First-principles data

crystal, space group, method, V/N [A^3/atom], experiment
MgPdV2O6, C2/c, r2SCAN+U, 11.2, -
Ga2Sn2Ti, Amm2, DFT-r2SCAN, 21.5, -
AgCsCuF6, C2/c, r2SCAN+rVV10, 15.9, -
CIn3, Pmma, DFT-r2SCAN, 22.6, -
Fe2MnN3, Imm2, DFT-r2SCAN, 10.8, -
MnO2 (manganese(IV) oxide), I4/m, DFT-HSE06, 11.1, volume 11.43 Å³/atom (diffraction)
V3(PO4)2 (vanadium(II) phosphate), Cmce, r2SCAN+U, 10.3, -
FeO6OsSr2, I4/m, r2SCAN+U, 12.2, -